Computed values

1. ordered InCl0.5Br0.5, ultrathin sheet, under an in-plane biaxial strain of +2%: PBE (remark: doubtful) EA 2.70 eV
2. B2 AgZn, -2.25% (001) biaxial strain: LAK atomic volume 16.8 Å³ per atom; vs measured: unstrained AgZn (Pm-3m): volume = 15.72 Å³/atom (diffraction)
3. MgZn2Se3 (P3m1): SevenNet-l3i5 (machine-learned potential) lowest ω_opt(Γ) (< 0 if imaginary) 25.39 1/cm
4. Al2GeSiO7 (Cm): PBEsol electron effective mass 0.44 m_0